Compound	Symmetry	System	measured	Method	Volume per atom [Å³ per atom]
hexagonal NbMo<sub>2</sub>N<sub>3</sub>	P-6m2, #187	+1% biaxial strain in the (10-10) plane	-	PET-OMat-S (machine-learned potential)	10.5
monoclinic Ni<sub>3</sub>Ag<sub>2</sub>CuSn<sub>2</sub>	Pm, #6	+1.5% biaxial strain in the (010) plane	-	MACE-MPA-0 (machine-learned potential)	15.4
tetragonal rutile VO<sub>2</sub>	-	at 3 GPa	VO2 (P42/mnm) at ambient pressure: volume 9.77 Å³/atom (diffraction)	CHGNet 0.3.0 (machine-learned potential)	10.1
Zr4Ru2N	Fd-3m	at 16 GPa	-	PET-OMat-S+D3(BJ) (machine-learned potential)	15.2
ordered Sr₀.₅Ba₀.₅HfO₃	P4/mmm	-	-	MACE-MPA-0 (machine-learned potential)	14.5
1T-LiTiS<sub>2</sub>	-	-	volume 16.03 Å³/atom (diffraction)	PET-OMat-S (machine-learned potential)	15.9
CsTlClBr	P4mm	-	-	PET-MAD-S 1.6 (machine-learned potential)	41.0
tetragonal AgInTe<sub>2</sub>	P-4m2, #115	-	AgInTe2 (I-42d): volume 33.02 Å³/atom (diffraction)	PET-OMat-S (machine-learned potential)	35.0
monoclinic Cd<sub>6</sub>TeS<sub>2</sub>Se<sub>3</sub>	C2, #5	-	-	GGA-PBEsol	27.9
tetragonal SnSi<sub>4</sub>C<sub>5</sub>	I-4m2, #119	-1.5% biaxial strain in the (100) plane	-	GGA-PBE	11.2
trigonal Ga<sub>2</sub>PSb	P3m1, #156	-1% biaxial strain in the (0001) plane	-	GGA-PBE	24.8
cotunnite (PbCl2)	Pnma	-	volume 25.91 Å³/atom (diffraction)	SevenNet-0 (machine-learned potential)	28.1
MnBi	P63/mmc	spins ferromagnetic	MnBi (P63/mmc): volume 24.50 Å³/atom (diffraction)	GGA-PBE	23.2
cubic Al<sub>3</sub>InP<sub>4</sub>	P-43m, #215	+1% uniaxial strain along [001]	-	PET-OMAD-S (machine-learned potential)	21.6
InGaAl2P3As	Amm2	Amm2 order with 100% unlike pairs	-	GGA-PBE	22.8
zinc-blende GaAs	-	-	volume 22.59 Å³/atom (diffraction)	GGA-PBE	23.8